crystal  symmetry  system  measured  theory  remark  result
rhombohedral C8MoSi7  R3m, rhombohedral  at a pressure of 6 GPa  -  PBE  -  unit-cell parameter a 3.074 Å; c-axis length 61.71 Å; calculated density 3.835 g cm⁻³; average nearest-neighbor distance ⟨dNN⟩ 1.886 Å; minimum distance from Si to its nearest neighbors 1.875 Å; longest Si bond length in the first coordination shell 1.898 Å
rhombohedral As2B5NP2  R3m, rhombohedral  -  -  MACE-MPA-0 (machine-learned potential)  -  volume 11.5 A^3/atom
hexagonal Ni3Pd  P63/mmc, hexagonal  -  -  PBEsol  -  average DOS within approximately ±0.2 eV of the Fermi level 2.063 states/eV per atom; spin polarisation near the Fermi level -82.96 %; max. atomic spin moment ms 0.684 μ_B
orthorhombic ordered Sn0.5Ge0.5S  Pmn21, orthorhombic  +4.5% shear deformation between [001] and [010]  -  rev-vdW-DF2  -  directional harmonic mean hole mass ⟨1/mh*⟩⁻¹ 0.349 m_0; strain-induced change in total energy 3.428 meV/atom; shear stress τ 1.069 GPa
W3S5Se  Cm  -  -  PBE+D3(BJ)  doubtful  average ε∞ 12.01; directionally averaged long-wavelength refractive index 3.466
trigonal ordered TiS0.5Se1.5  P3m1, trigonal  -  -  PET-OMAD-S (machine-learned potential)  doubtful: it includes the strain energy of another functional's geometry  ΔEf -1.20 eV/atom
orthorhombic NbO4V  Cmmm, orthorhombic  -  -  PBE+rVV10L  -  average DOS within approximately ±0.2 eV of the Fermi level 0.545 states/eV per atom; spin polarisation near the Fermi level 82.52 %; max. atomic spin moment ms 1.477 μ_B
monoclinic BiGe2Sb3Se8  Pm, monoclinic  -  -  r2SCAN+rVV10  -  volume 27.3 A^3/atom
monoclinic N2OSiTi  Cc, monoclinic  -  -  PBE  doubtful  directional harmonic mean hole mass ⟨1/mh*⟩⁻¹ 2.277 m_0
LaZnPO  P4/nmm  -1% biaxial strain in the (100) plane  unstrained LaZnPO (P4/nmm): band gap = 1.5 eV (approximate)  PBE  -  calculated smallest direct gap 0.539 eV
rhombohedral Br3Cl3K2Mo  R3m, rhombohedral  -  -  PBE  -  calculated energy band gap 0.00 eV
tetragonal Rh2Si2Y  I4/mmm, tetragonal  -  -  SCAN  -  volume 16.0 A^3/atom
fluorite CdF2  -  at a pressure of 4 GPa  CdF2 (Fm-3m) at ambient pressure: volume = 13.03 Å³/atom (diffraction)  PBEsol  -  volume 12.6 A^3/atom
AlB7N8  Cmm2  -1% uniaxial strain along [001]  -  HSE06@PBE  -  calculated energy band gap 5.33 eV
monoclinic ordered Sc0.75Al0.25N  Pm, monoclinic  at the lattice parameters of In3AlN4  -  PBEsol  -  bulk modulus B0 118 GPa
monoclinic O3W  P21/c, monoclinic  +2% strain applied along the [010] axis  -  PBEsol  doubtful  directional harmonic mean hole mass ⟨1/mh*⟩⁻¹ 1.724 m_0
orthorhombic GeO4Zr  Pmn21, orthorhombic  -  -  SevenNet-l3i5 (machine-learned potential)  -  lowest Γ-point phonon frequency excluding acoustic modes (imaginary reported as negative) 101.0 cm-1
zinc-blende AlP  F-43m, cubic  -  band gap = 2.45 eV (zincblende, 298 K, indirect)  PBE0  -  calculated energy band gap 3.09 eV
trigonal BaO3Sr2  P-3m1, trigonal  -1% strain applied along the [0001] axis  -  SevenNet-l3i5 (machine-learned potential)  -  volume 19.0 A^3/atom
orthorhombic As2Ga2Mg  Cmmm, orthorhombic  -  -  PET-OMAD-S (machine-learned potential)  -  ΔEf 0.10 eV/atom
antifluorite Na2Te  -  -  -  PW91  -  lowest Γ-point phonon frequency excluding acoustic modes (imaginary reported as negative) 132.9 cm-1; average ε∞ 4.276
tetragonal AlGaN3Sc  I4mm, tetragonal  -  -  LDA  -  volume 9.5 A^3/atom
rhombohedral Cu6Pt  R-3m, rhombohedral  -3% equibiaxial strain in (0001)  -  PET-OMat-S (machine-learned potential)  -  strain-induced change in total energy 22.57 meV/atom; mean in-plane normal stress in the tension-positive convention -10.45 GPa
monoclinic ordered SnS0.25Se1.75  C2, monoclinic  -  -  r2SCAN  -  calculated energy band gap 1.75 eV